Within PBEsol, CdPb3S4 in Pm-3m is found to have a D(E) averaged from about 0.4 eV below to about 0.4 eV above E$_{F}$ of 0.117 states/eV per atom, an arithmetic mean of the Voigt and Reuss shear moduli of 31.67 GPa, a Young's modulus E in the Hill approximation of 81.36 GPa, a highest phonon frequency at q = 0 for the cell used in the calculation of 153.3 1/cm, a ν (Hill average) of 0.284 and a longitudinal wave speed c$_{L}$ in a polycrystal of 3.776 km/s.
SrTiNiAs$_{2}$ in I$\bar{4}$m2, no. 119 was studied in PBEsol, where its minimum optical phonon frequency ω$_{min}$ at the Γ point (imaginary modes negative) equals 94.34 1/cm.
Ba$_{2}$In$_{6}$BiSb in Amm2, no. 38 was studied in r2SCAN, where its volume per atom equals 32.7 Å3/atom.
Within SOGGA11, Na$_{2}$SrSiO$_{4}$ in I$\bar{4}$2m, no. 121 (remark: doubtful: it relaxed to a cell whose proportions differ from the given one's by over 8%) is found to have an elastic Debye temperature θ$_{D}$ of 333.5 K.
CaLaAuCu in P3m1, no. 156 was studied in PBEsol, where its ρ(300 K) equals 53.2 μΩ·cm.
ZnS in P63mc was studied in PBEsol, where its minimum optical phonon frequency ω$_{min}$ at the Γ point (imaginary modes negative) equals 17.59 1/cm, its mean electronic dielectric constant ε$_{∞}$ equals 6.088, its n$_{∞}$ (orientational average) equals 2.467 and its optical anisotropy Δn (n$_{e}$ − n$_{o}$) equals 0.002. In experiments on ZnS (phase not stated), the electronic permittivity is 5.2 (optical dielectric constant) and the refractive index is 2.35 (at 589 nm, 293 K). In experiments on ZnS (wurtzite, P63mc), the size of the birefringence is 0.02.
chalcopyrite copper aluminium disulphide ((110)-plane biaxial strain: -3%) was studied in HISS, where its volume per atom equals 17.9 Å3/atom. When unstrained CuAlS2 (I-42d) is measured, the volume is 18.38 Å³/atom (diffraction).
Within r²SCAN+D4, Ca$_{2}$AsP$_{3}$N$_{8}$ in P1, no. 1 is found to have a mean electronic dielectric constant ε$_{∞}$ of 4.292 and a n$_{∞}$ (orientational average) of 2.072.